Calculated properties

| Compound | Symmetry | Functional | Cell parameter a [Å] | b-axis length [Å] | c-axis length [Å] | measured |
|---|---|---|---|---|---|---|
| Sn2OF2 | C2/m, no. 12 | r2SCAN+rVV10 | 9.216 | 7.875 | 5.013 | a = 9.296, b = 8.076, c = 5.074 Å (diffraction structure determination, on the paper's own axes) |